Simulation summary

| Compound | Space group | Case | Functional | Remark | Result | measured |
|---|---|---|---|---|---|---|
| In<sub>7</sub>Sn<sub>2</sub> | P-31m, trigonal | - | HSE06 | doubtful | density of states within about 0.2 eV of the Fermi energy 0.412 states/eV per atom | - |
| NbCoPb | F-43m, cubic | on the lattice of NbIrPb | r2SCAN | - | largest on-site spin moment 0.000 Bohr magnetons | - |
| Sc2RuIr | P4/mmm | - | r2SCAN | - | bulk modulus B 167 GPa | - |
| LaPdMnGe<sub>2</sub> | F222, orthorhombic | - | LDA | - | density of states within about 0.4 eV of the Fermi energy 0.719 states/eV per atom; spin polarization ratio near the Fermi energy -6.52 %; largest on-site spin moment 3.094 Bohr magnetons | - |
| Si<sub>2</sub>CGe | P-4m2, tetragonal | -1.5% uniaxial strain along [100] | GFN1-xTB (tight binding) | - | average volume per atom 16.1 A^3/atom | - |
| Ba<sub>2</sub>LaBiO<sub>6</sub> | C2/m, monoclinic | - | HSE06+BSE | doubtful | E<sub>b</sub> (lowest direct exciton) 0.681 eV; 589 nm refractive index with excitonic contributions included 2.224 | - |
| AlBN<sub>2</sub> | R3m, rhombohedral | +0.75% uniaxial strain along [0001] | PBEsol | - | average volume per atom 8.2 A^3/atom | - |
| LaIrNi | Imma, orthorhombic | - | PBEsol | without LO-TO splitting | highest phonon wavenumber at q = 0 (without LO–TO splitting) 234 1/cm | - |
| Rb<sub>2</sub>K<sub>2</sub>SeS | Pmn2<sub>1</sub>, orthorhombic | +0.5% biaxial strain in the (010) plane | CAM-B3LYP | - | calculated direct band gap 5.691 eV | - |
| MgTl<sub>2</sub>SiTe<sub>4</sub> | I-42m, tetragonal | -3% uniaxial strain along [100] | PBEsol | - | calculated E<sub>g</sub> 0.41 eV | - |
| LaScNiCu | Amm2, orthorhombic | - | HSE06 | - | density of states within about 0.2 eV of the Fermi energy 0.637 states/eV per atom | - |
| ScZr<sub>3</sub>O | Pm-3m, cubic | - | HSE06 | - | ν (Hill average) 0.268; longitudinal acoustic velocity (polycrystalline average) 5.979 km s⁻¹; v<sub>t</sub> (polycrystal) 3.366 km s⁻¹; elastic Debye temperature θ<sub>D</sub> 419.7 K | - |
| CdZn3Te4 | Pm | on the lattice of MgZn3Te4 | r2SCAN | - | mean nearest-neighbour (NN) spacing 2.659 Å; average Cd-site bond length (4 nearest neighbors) 2.793 Å | - |
| SrAgI<sub>6</sub> | P-1, triclinic | - | SOGGA | - | average volume per atom 41.8 A^3/atom | - |
| Al<sub>3</sub>SbTe<sub>2</sub> | C2/m, monoclinic | - | r2SCAN | - | average volume per atom 24.4 A^3/atom | - |
| β-PtO<sub>2</sub> | - | -1.5% uniaxial strain along [001] | HSE06 | - | calculated E<sub>g</sub> 1.89 eV | PtO2 (P-3m1): band gap = 1.3 eV (film, optical) |
| LiSrP | P-6m2 | -1.2% biaxial strain in the (11-20) plane | r2SCAN | - | E<sub>strained</sub> − E<sub>unstrained</sub> 2.259 meV atom⁻¹; mean in-plane stress σ<sub>∥</sub> (positive = tensile) -1.378 GPa | - |
| Cu<sub>2</sub>Ga<sub>2</sub>Te<sub>3</sub>S | C2, monoclinic | - | PBEsol | - | average volume per atom 24.4 A^3/atom | - |
| SiSe2F5 | C2/m | - | LDA | - | density of states within about 0.2 eV of the Fermi energy 0.127 states/eV per atom | - |
| Y<sub>2</sub>S<sub>2</sub>Se | Immm, orthorhombic | - | PET-OMat-S+D3(BJ) (machine-learned potential) | - | heat of formation -2.13 eV per atom | - |
| 2H-SiC | P6<sub>3</sub>mc, hexagonal | +3% shear strain between [1-100] and [0001] | B3LYP | - | calculated direct band gap 5.770 eV | unstrained SiC (3C, F-43m): smallest direct gap = 5.8 eV (X5v-X1c critical point transition, assigned with band calculation, reflectivity) |
| Ti<sub>3</sub>Al<sub>5</sub> | P4/mmm, tetragonal | - | SevenNet-l3i5 (machine-learned potential) | - | average volume per atom 15.8 A^3/atom | - |
| Sr<sub>3</sub>Ti<sub>2</sub>ZrO<sub>9</sub> | P-3m1, trigonal | +2.4% biaxial strain in the (0001) plane, other dimensions held | HSE06 | - | calculated E<sub>g</sub> 3.50 eV | - |
| AgInGa<sub>4</sub>Te<sub>3</sub>SSe<sub>4</sub> | Cm, monoclinic | - | PBEsol | - | v<sub>t</sub> (polycrystal) 1.744 km s⁻¹; elastic Debye temperature θ<sub>D</sub> 194.1 K | - |
| Mn<sub>2</sub>FeOsSi<sub>8</sub> | I4/mmm, tetragonal | - | r2SCAN | - | mass per unit volume 6.116 g/cm^3; mean nearest-neighbour (NN) spacing 2.361 Å; length of lattice vector a 3.924 Å; c 20.48 Å; mean separation ⟨d⟩ between iron and its 8 closest neighbors 2.444 Å; mean separation ⟨d⟩ between osmium and its 8 closest neighbors 2.444 Å | - |
| MgCd<sub>4</sub>S<sub>2</sub>Se<sub>3</sub> | R3m, rhombohedral | - | r2SCAN | without LO-TO splitting | highest phonon wavenumber at q = 0 (without LO–TO splitting) 322 1/cm | - |
| Hg<sub>2</sub>Zn<sub>2</sub>Se<sub>3</sub>Te | Cm, monoclinic | +2.4% biaxial strain in the (001) plane, other dimensions held | Stillinger-Weber (force field) | - | E<sub>strained</sub> − E<sub>unstrained</sub> 12.11 meV atom⁻¹; mean in-plane stress σ<sub>∥</sub> (positive = tensile) 2.904 GPa | - |
| Sn<sub>3</sub>S<sub>4</sub>Se<sub>2</sub> | C2/m, monoclinic | - | PET-MAD-S 1.6+D3(BJ) (machine-learned potential) | without LO-TO splitting | highest phonon wavenumber at q = 0 (without LO–TO splitting) 331 1/cm | - |
| CrAu<sub>5</sub> | Cmmm, orthorhombic | -2.25% biaxial strain in the (001) plane | r2SCAN-L | - | calculated E<sub>g</sub> 0.00 eV | - |
| TeO<sub>3</sub> | R-3c, rhombohedral | +1.6% biaxial strain in the (10-10) plane, other dimensions held | HSE03 | - | calculated E<sub>g</sub> 2.39 eV | unstrained TeO3 (R-3c): optical gap = 3.1 eV (at an unstated temperature, by diffuse reflectance) |
| YAsTe | P4/nmm, tetragonal | at 1.5 GPa | rev-vdW-DF2 | - | average volume per atom 24.3 A^3/atom | - |
| FeMn<sub>4</sub> | I4/m, tetragonal | at 12 GPa | PBEsol | - | length of lattice vector a 5.443 Å; c 3.387 Å; mass per unit volume 9.120 g/cm^3; mean nearest-neighbour (NN) spacing 2.391 Å; shortest Mn–neighbor distance in the first coordination shell 2.384 Å; largest Mn–ligand distance in the first coordination shell 2.459 Å | - |